Computed values

Crystal & Space group & Theory & Volume [Å³/atom] & experimental value \\
\hline
GeSi7 & Pm & PET-OMat-S (machine-learned potential) & 20.8 & - \\
Al & Fm-3m & DFT-PBE & 16.5 & volume = 16.60 Å³/atom (diffraction) \\
Na2CoFeF6 & C2/m & DFT-PBE & 12.1 & - \\
Cu4BiSb3S8 & Pm & PET-OMAD-S (machine-learned potential) & 20.3 & - \\
HfZrTi2O8 & Imm2 & MACE-MPA-0 (machine-learned potential) & 11.8 & - \\
BeGeAs2 & R3m & MACE-MPA-0 (machine-learned potential) & 20.3 & - \\
InGaAlBSb4 & Cm & DFT (r2SCAN) & 27.6 & - \\
Bi2Te3 & R-3m & PBE+D3(BJ) & 33.4 & volume = 33.87 Å³/atom (diffraction) \\
alpha-Sr & - & PET-OMat-S (machine-learned potential) & 54.9 & volume = 56.32 Å³/atom (diffraction) \\
Lu2CoRu5B4 & Cmmm & DFT (r2SCAN) & 12.5 & - \\
orthorhombic FeTe2 & - & SevenNet-l3i5 (machine-learned potential) & 21.3 & volume = 21.44 Å³/atom (diffraction) \\
CuPt-ordered In2AsSb & - & DFT-PBEsol & 31.4 & - \\
Cs2LiGaH6 & P-3m1 & DFT-PBE & 16.7 & - \\
Al6P3As2Sb & C2 & SevenNet-0 (machine-learned potential) & 22.8 & - \\
InAl4GaN6 & Pm & PET-MAD-S 1.6 (machine-learned potential) & 11.4 & - \\
GeSi5C2 & R3m & DFT-PBEsol & 14.4 & - \\
SrScSi4 & I-4m2 & PET-OMat-S (machine-learned potential) & 20.2 & - \\
Co2CuAg & Pmm2 & DFT (LDA) & 11.9 & - \\
2H-Ag & - & SCC-DFTB (tight binding) & 19.3 & volume = 17.81 Å³/atom (diffraction) \\
monoclinic wolframite ScNbO4 & - & DFT-PBEsol & 11.5 & - \\
HfGeSi2O8 & I-4m2 & DFT-PBEsol & 10.1 & - \\
Sc3GaAl4N8 & R-3m & DFT-PBE & 9.8 & - \\
Rb3OBr & Pm-3m & DFT-PBE & 34.7 & - \\
CdZn3Se2Te2 & Cmm2 & PBE+D3 & 26.8 & - \\
Hf3Ti & Imm2 & DFT-PBE & 21.2 & - \\
SnGeSi & Cm & PET-MAD-S 1.6 (machine-learned potential) & 25.5 & - \\
high tridymite (SiO2) & - & DFT (LDA) & 16.7 & volume = 15.23 Å³/atom (diffraction) \\
NbMoN2 & P-6m2 & DFT-PBE & 10.4 & - \\
MgO & Fm-3m & PBE+D3(BJ) & 9.5 & volume = 9.34 Å³/atom (296 K, diffraction) \\
CuCrSe2 & R3m & DFT-PBEsol & 18.4 & volume = 18.89 Å³/atom (diffraction) \\
Hf3Se5S & P31m & r²SCAN+D3(BJ) & 24.7 & - \\
SrCdZnAs2 & P3m1 & PET-OMAD-S (machine-learned potential) & 23.6 & - \\